First-principles data

Mg2ZnGeO4 (space group C2/m) was studied in DFT-LDA, where its volume equals 10.2 Å3/atom.

Ti5Pb (space group Cmmm, orthorhombic) was studied in r2SCAN meta-GGA, where its unit cell dimension a equals 4.098 Å, its b equals 13.23 Å, its lattice parameter c equals 4.035 Å, its crystal density equals 6.778 g/cm³, its mean nearest-neighbour distance equals 2.854 Å and its shortest Ti nearest-neighbour distance equals 2.843 Å.

C7H9NO2S (space group P1, triclinic) (external pressure of 2 GPa) was studied in PBEsol+D3 (remark: doubtful), where its directionally averaged hole effective mass (harmonic mean) equals 2.721 mₑ.

InAl4AsSb4 (space group Imm2, orthorhombic) was studied in DFT (PBEsol), where its E_f equals -0.14 eV per atom.

Within HSE06 hybrid DFT, TiWMoSe6 (space group P3m1, trigonal) is found to have a theoretical energy band gap of 0.00 eV.

In3Ga2P4As (space group I-4m2) was studied in r2SCAN meta-GGA, where its E_f equals -0.40 eV per atom.

Within r2SCAN+D3(BJ), C18H10Cl2 (space group P-1, triclinic) (external pressure of 2 GPa) (remark: doubtful) is found to have a conduction-band effective mass of 4.07 mₑ.

Within DFT (PBEsol), YGe3 (space group Cmcm) is found to have a θ_D from elastic constants of 367.9 K.

Within EAM (force field), Ti3MoAl2 (space group Cmmm) (-1.5% biaxial strain in the (100) plane) is found to have a strain-induced change in total energy of 4.473 meV per atom and a ⟨σ_∥⟩ (tension positive) of -2.798 GPa.

Within r2SCAN meta-GGA, In3Al4As4Sb3 (space group R3m, rhombohedral) is found to have a unit cell dimension a of 4.291 Å, a lattice parameter c of 73.71 Å, a crystal density of 4.736 g/cm³ and a mean nearest-neighbour distance of 2.571 Å.

Ba2Cu2BiSb (space group P-4m2, tetragonal) was studied in r2SCAN+SOC, where its volume equals 30.1 Å3/atom.

W4Ru2CoCu (space group Amm2) (-2% uniaxial strain along [001]) was studied in DFT (PBEsol), where its volume equals 13.8 Å3/atom.

Within DFT (PBEsol), MgCdCoAs2O8 (space group P1, triclinic) (under biaxial strain of +0.8% in the (001) plane) (remark: doubtful) is found to have a directionally averaged hole effective mass (harmonic mean) of 5.072 mₑ.

Within DFT-LDA, barium borophosphate (space group P3221, trigonal) is found to have a theoretical minimum direct energy gap of 5.661 eV.

Ca3WO6 (space group P21/c) was studied in DFT (PBEsol) (remark: doubtful), where its directionally averaged hole effective mass (harmonic mean) equals 3.889 mₑ.

Within DFT (PBEsol), Rb2GeSe2O8 (space group R-3m, rhombohedral) (remark: without LO-TO splitting) is found to have a top zone-centre optical mode of 927 1/cm.

Within r2SCAN meta-GGA, Sr4Zr3O10 (space group I4/mmm, tetragonal) (uniaxial [100] strain of +2%) is found to have a volume of 15.0 Å3/atom.

Within rVV10, C20H10N4O2 (space group P-1) is found to have a unit cell dimension a of 3.691 Å, a b of 6.617 Å, a lattice parameter c of 14.76 Å, a crystal density of 1.576 g/cm³ and a mean nearest-neighbour distance of 1.179 Å.

RbTlF2 (space group Amm2, orthorhombic) was studied in HSE06 hybrid DFT, where its volume equals 24.6 Å3/atom.

Within optPBE-vdW, GeMnSe4 (space group C2/m, monoclinic) is found to have an E_f of -0.31 eV per atom.

sodium octafluorotantalate (space group C2/c, monoclinic) (under biaxial strain of +2% in the (100) plane) was studied in HSE06 hybrid DFT, where its theoretical energy band gap equals 7.09 eV.

TiCo5 (space group F-43m) (+2.25% biaxial strain in the (001) plane, other dimensions held) was studied in DFT-LDA, where its D(E) averaged from about 0.2 eV below to about 0.2 eV above E_F equals 1.367 states/eV per atom, its spin polarization around the Fermi energy equals -63.54 %, its largest local spin magnetic moment μ_spin equals 1.654 Bohr magnetons, its magnetocrystalline anisotropy energy (positive for an easy axis) equals -0.016 meV per atom, its magnetocrystalline anisotropy energy per unit volume (positive values favor an easy axis) equals -0.227 MJ/m³ and its element-resolved orbital moment for the most magnetic element equals 0.066 Bohr magnetons.

Mg5Pt3 (space group Cmmm, orthorhombic) was studied in HSE06 hybrid DFT, where its theoretical energy band gap equals 0.00 eV.

MgVO3 (space group Cmcm) was studied in mBJ, where its largest local spin magnetic moment μ_spin equals 0.922 Bohr magnetons.

Within DFT (PBEsol), Ca5Pt4 (space group C2/m, monoclinic) (under biaxial strain of +1.5% in the (001) plane) (remark: doubtful: the k-mesh, or the interpolation on it, may be too coarse) is found to have a D(E) averaged from about 0.2 eV below to about 0.2 eV above E_F of 0.304 states/eV per atom.

bismuth niobate (space group Cmc21, orthorhombic) (uniaxial [010] strain of -2%) was studied in PET-OMat-S (machine-learned potential), where its volume equals 14.5 Å3/atom. Experiment gives unstrained BiNbO4 (P-1) a volume of 13.55 Å³/atom (diffraction).

Within HSE06 hybrid DFT, Pd4In3 (space group R-3, rhombohedral) (uniaxial [1-100] strain of +2.25%) is found to have a theoretical energy band gap of 0.00 eV.

Ni4Cu3 (space group I4/mmm, tetragonal) was studied in MACE-MPA-0 (machine-learned potential), where its C44 equals 104.7 GPa, its Voigt-Reuss-Hill Poisson ratio ν_VRH equals 0.312, its longitudinal acoustic velocity (polycrystalline average) equals 5.421 km s⁻¹, its aggregate shear-wave velocity V_S equals 2.832 km s⁻¹ and its θ_D from elastic constants equals 419.4 K.

Within r2SCAN meta-GGA, Y2NiO4 (space group I4/mmm) is found to have a largest local spin magnetic moment μ_spin of 1.508 Bohr magnetons.

ScMnRh2 (space group P4/mmm, tetragonal) was studied in MVS, where its D(E) averaged from about 0.2 eV below to about 0.2 eV above E_F equals 0.336 states/eV per atom, its mean magnitude of the group velocity on the Fermi surface equals 5.884 10⁵ m/s, its spin polarization around the Fermi energy equals -6.52 % and its largest local spin magnetic moment μ_spin equals 4.085 Bohr magnetons.

Zr3Co2Ga3 (space group P-62m) (+2.25% shear strain between [1-100] and [0001]) was studied in DFT (PBEsol), where its D(E) averaged from about 0.2 eV below to about 0.2 eV above E_F equals 0.571 states/eV per atom, its strain-induced change in total energy equals 2.349 meV per atom and its σ_shear equals 2.036 GPa.

Within HSE06 hybrid DFT, TiNi4Au (space group F-43m, cubic) is found to have a D(E) averaged from about 0.2 eV below to about 0.2 eV above E_F of 0.371 states/eV per atom.